Simulation summary

MgAl2O4 [P3m1] by DFT (r2SCAN) => V/N 9.5 Å³/atom [experimental value: MgAl2O4 (Fd-3m): volume 9.87 Å³/atom (diffraction)]
aluminum tantalate [P-421m] by DFT (r2SCAN) => V/N 10.3 Å³/atom [experimental value: AlTaO4 (C2/m): volume 11.73 Å³/atom (diffraction)]
ScGa3O6 [Pna21] by DFT (r2SCAN) => V/N 10.8 Å³/atom
Ga5Al4SbAs6P2 [Imm2] by hybrid DFT (HSE06) => V/N 23.0 Å³/atom